Simulation summary

When Al5InAs5P (Cm) is calculated with GFN1-xTB (tight binding), the Hill-averaged shear modulus G$_H$ is 24.98 GPa, the VRH-averaged elastic modulus E is 66.44 GPa, the maximum zone-centre phonon frequency ω$_{max}$ of the modelled cell is 402.6 cm-1, the formation energy referenced to the Cm phases of In$_6$As$_5$P and Al$_6$As$_5$P is -140.7 meV per atom, the Hill-averaged Poisson ratio is 0.330 and the empirical Vickers hardness estimate is 3.772 GPa.

When GaInO3 (R3c) is calculated with MACE-MPA-0 (machine-learned potential), the ΔH$_f$ is -1.83 eV/atom.

We ran vdW-DF-cx on orthorhombic HfZr$_2$CN$_2$ (001) (#71) (4.9 Å thick) and found that its average DOS within approximately ±0.2 eV of the Fermi level is 0.343 states/eV per atom.

We ran MACE-MPA-0 (machine-learned potential) on orthorhombic LuSc$_2$TaO$_7$ (#20) and found that its Hill-averaged shear modulus G$_H$ is 89.38 GPa, its VRH-averaged elastic modulus E is 225.1 GPa, its maximum zone-centre phonon frequency ω$_{max}$ of the modelled cell is 888.2 cm-1, its formation energy referenced to the C2221 phases of Lu$_3$TaO$_7$ and Sc$_3$TaO$_7$ is -20.42 meV per atom, its Hill-averaged Poisson ratio is 0.259 and its v$_L$ (polycrystal) is 6.261 km s⁻¹.

When tetragonal Sc$_2$AsPO$_8$ (#119) is calculated with SevenNet-l3i5+D3(BJ) (machine-learned potential), the transverse acoustic velocity v$_T$ in polycrystalline form is 4.266 km s⁻¹ and the Debye temperature from elastic wave velocities is 634.2 K.

We ran DFT-PBEsol on a neutral rubidium self-interstitial in orthorhombic Cs$_2$Rb$_2$Cl$_3$Br (#25) (32-atom supercell at +0.8% (100) epitaxial strain, {110} in tetragonal indexing) (remark: doubtful: the moment doesn't fit the electron count, so bands are partly filled on this k-mesh) and found that its theoretical largest E$_g$ near the Fermi energy is 4.122 eV and its theoretical occupied-unoccupied gap is 0.000 eV.

As measured, CdTe (F-43m) has an electron affinity of 4.28 eV (p-type). When zinc-blende cadmium(II) telluride (110) (#216) (6.8 Å thick) is calculated with DFT (LDA), the CBM depth below vacuum is 3.96 eV.

When cubic ordered Cd$_{0.75}$Zn$_{0.25}$Te (#215) is calculated with DFT-PBE, the density is 5.499 g cm⁻³, the avg. NN distance r$_{NN}$ is 2.760 Å, the cell parameter a is 6.508 Å and the average distance d$_{avg}$ from Te to the 4 nearest atoms is 2.820 Å.

As measured, TlGaSe2 (I4/mcm) has a volume of 26.01 Å³/atom (diffraction). When tetragonal thallium gallium selenide (#140) is calculated with MACE-MPA-0 (machine-learned potential), the average volume per atom is 28.0 Å^3/atom.

We ran PBE+D3(BJ) on a free-standing 2D crystal of monoclinic Ta$_2$Nb$_2$SSe$_7$ (#8) (1L nanosheet) (remark: doubtful) and found that its electron work function is 4.82 eV.

We ran MACE-MPA-0 (machine-learned potential) on trigonal CdHgZnTe$_3$ (#156) and found that its Hill-averaged shear modulus G$_H$ is 14.29 GPa, its VRH-averaged elastic modulus E is 37.97 GPa, its single-crystal elastic constant C11 is 60.07 GPa, its single-crystal elastic constant C12 is 27.30 GPa, its single-crystal elastic constant C13 is 22.50 GPa and its single-crystal elastic constant C33 is 67.47 GPa.

When a free-standing 2D crystal of rhombohedral Pt$_3$SSe$_5$ (#146) (2-layer stack) is calculated with PBE+D3(BJ) (remark: doubtful), the CBM depth below vacuum is 4.75 eV.

We ran DFT-PBEsol on sulfur incorporated on the arsenic sublattice in rhombohedral CdGePAs (#160) (1 of 7 replaced) and found that its cell parameter a is 4.079 Å, its c-axis lattice parameter is 20.07 Å, its mean dopant–neighbour distance over the 4 closest atoms is 2.475 Å and its lattice volume change on a per-atom basis is -0.486 %.

When a sheet of BP (P-6m2) (2 layers) is calculated with optB86b-vdW (remark: doubtful), the IP is 5.35 eV.

We ran DFT-PBEsol on the (010) surface of B33 ZrNi (Cmcm) (14.8 Å film) and found that its surface formation energy is 1.75 J m-2.

When orthorhombic SrCu$_2$O$_3$ (100) (#59) (8.0 Å thick) is calculated with SevenNet-0 (machine-learned potential), the surface formation energy is 0.73 J m-2.